Sn₂Se₃ (P-3m1, trigonal), sheet, 1 monolayer; PET-OMat-S (machine-learned potential) (remark: doubtful: it includes the strain energy of another functional's geometry); ΔHf: -0.37 eV per atom
Zr₂TiSn₂Se₁₀ (C2/m, monoclinic); PET-OMAD-S (machine-learned potential) (remark: doubtful: it includes the strain energy of another functional's geometry); ΔHf: -0.87 eV per atom
In₃Al₂PAs₄ (Imm2, orthorhombic); HSE06; ΔHf: -0.45 eV per atom
LuLi₃Ag₂ (C2/m, monoclinic); PBEsol; ΔHf: -0.09 eV per atom
Rb2AuCl (R-3m); HSE06; ΔHf: -1.13 eV per atom
PuBr₃ (Cmcm, orthorhombic); SevenNet-0 (machine-learned potential) (remark: doubtful: it includes the strain energy of another functional's geometry); ΔHf: -1.75 eV per atom; vs lab value: formation enthalpy = -187.7 kcal/mol (298 K)
Y₂Sc₂Ge₂N (I4/mmm, tetragonal); SOGGA (remark: doubtful: it includes the strain energy of another functional's geometry); ΔHf: -1.28 eV per atom
In8PAs7 (R3m); HSE06; ΔHf: -0.35 eV per atom
Fe₃Pd₃PtNi₂ (Cm, monoclinic); PBEsol; ΔHf: -0.06 eV per atom
Li₂In₄Bi₂SeS₃ (C2, monoclinic); r²SCAN; ΔHf: -0.68 eV per atom
Sr₂HfZrO₆ (P4/m, tetragonal); LDA; ΔHf: -3.72 eV per atom
HfZrTi2O8 (I-4); WC (remark: doubtful: it includes the strain energy of another functional's geometry); ΔHf: -3.35 eV per atom
AgAlSe₂ (P4₂/m, tetragonal); LAK (remark: doubtful: it includes the strain energy of another functional's geometry); ΔHf: -0.68 eV per atom
K₆H₄ClF (C2/m, monoclinic); SevenNet-0 (machine-learned potential); ΔHf: -0.88 eV per atom
Ti2Rh (I4/mmm); r2SCAN+D3(BJ)-ATM; ΔHf: -0.68 eV per atom
TiTa₂Ru₄Al (R-3m, rhombohedral); PET-MAD-S 1.6 (machine-learned potential); ΔHf: -0.71 eV per atom
Co₂NiRu₅Ge₂Si₆ (P1, triclinic); HSE06 (remark: doubtful: it includes the strain energy of another functional's geometry); ΔHf: -0.56 eV per atom
A15 Mo₃Ge (Pm-3n, cubic); OFR2 (remark: doubtful: it includes the strain energy of another functional's geometry); ΔHf: -0.15 eV per atom; vs lab value: formation enthalpy = -21 kJ/mol
CaMg₂Zn₉ (C2/m, monoclinic); HSE06 (remark: doubtful: it includes the strain energy of another functional's geometry); ΔHf: -0.17 eV per atom
ZrPt₆Zn₅ (Cmmm, orthorhombic); r²SCAN; ΔHf: -0.73 eV per atom
Sc₃Cu₂Ga₉ (Immm, orthorhombic); PBEsol; ΔHf: -0.45 eV per atom
NbVSb₄ (Cm, monoclinic); vdW-DF2 (remark: doubtful: it includes the strain energy of another functional's geometry); ΔHf: 0.25 eV per atom
Cs₂Ni₃S₄ (Fmmm, orthorhombic); LDA (remark: doubtful: it includes the strain energy of another functional's geometry); ΔHf: -0.89 eV per atom
Pd₂GeO₆ (C2/m, monoclinic); PBEsol (remark: doubtful: it includes the strain energy of another functional's geometry); ΔHf: -0.88 eV per atom
Cs2K2Zn4Sb3P (Cm); PET-MAD-S 1.6 (machine-learned potential); ΔHf: -0.52 eV per atom
HfIr₈ (I4/mmm, tetragonal); SevenNet-l3i5 (machine-learned potential); ΔHf: -0.27 eV per atom
ZrNbRu₂ (Fm-3m, cubic); HSE06 (remark: doubtful: it includes the strain energy of another functional's geometry); ΔHf: -0.59 eV per atom
SnPb5SeTe2S3 (Pm); PET-OMat-S (machine-learned potential); ΔHf: -0.45 eV per atom
Bi₃SbO₂S₄ (Cm, monoclinic); PBEsol; ΔHf: -0.67 eV per atom
LaScTi₂O₆ (R3, rhombohedral); PBEsol; ΔHf: -3.20 eV per atom
14H-PbI₂; r2SCAN+rVV10+SOC; ΔHf: -0.92 eV per atom; vs lab value: PbI2 (P-3m1): formation enthalpy = -175 kJ/mol
Y₃ScSi₆Ge₆ (Cm, monoclinic); PBEsol; ΔHf: -0.47 eV per atom